DFT results

compound	symmetry	system	method	remark	result	observed
hexagonal iron germanide	P6/mmm, hexagonal	-	r2SCAN-L	-	volume 14 Å³/atom	FeGe (P213): volume = 12.89 Å³/atom (diffraction)
inverse Heusler Mn2RuSn	F-43m	-0.5% biaxial strain in the (111) plane	r2SCAN	-	density of states within about 0.2 eV of the Fermi level 0.305 states/eV per atom; mean Fermi velocity 5.061 10⁵ m/s; spin polarisation near the Fermi level 74.04 %; largest spin moment on one atom 3.995 μB; energy relative to the unstrained cell 0.784 meV/atom; mean in-plane stress, positive in tension -1.653 GPa	-
Pd₃PtAg₂S₆	P3̄m1, trigonal	at 16 GPa	r2SCAN+SOC	-	volume 16 Å³/atom	-
antifluorite Mg2Ge	Fm-3m	-	HSE06	-	volume 22 Å³/atom	-
SrSnH₆	Fm3̄m, cubic	-	SevenNet-0 (machine-learned potential)	-	volume 18 Å³/atom	-
CuGaSn₂O₆	R3, rhombohedral	-	r2SCAN	-	energy of formation -1.6 eV/atom	-
K₄Na₂PAs	P6̄m2, hexagonal	in the K₄Na₂PSb lattice	HSE06	-	theoretical smallest direct gap 0.646 eV	-
BaAuSi₂P₃	P2₁/m, monoclinic	-	r2SCAN	-	mean electron mass 0.49 m_e	-
Li2CdF6	Fm-3m	-	r2SCAN	-	energy of formation -1.8 eV/atom	-
LaRhGe	I4₁md, tetragonal	-	r2SCAN	-	volume 23 Å³/atom	-
Fe₃PdO	Pm3̄m, cubic	-	r2SCAN	without LO-TO splitting	top optical phonon 578 cm-1	-
Cd5ZnS5Te	Cm	-	HSE06	-	volume 24 Å³/atom	-
Sc2B2AlN5	R3m	-	EV93	-	theoretical band gap 0.5 eV	-
VNb₂	Cmmm, orthorhombic	-	LDA (VWN)	-	density of states within about 0.2 eV of the Fermi level 1.676 states/eV per atom	-
In₂Al₂N₃As	Pm, monoclinic	-3% equibiaxial strain in (001), other strain components zero	PBEsol	-	density of states within about 0.2 eV of the Fermi level 0.128 states/eV per atom; energy relative to the unstrained cell 25.99 meV/atom; mean in-plane stress, positive in tension -9.688 GPa	-
LaZrC	Pmmn, orthorhombic	-	optB88-vdW	-	theoretical band gap 0.0 eV	-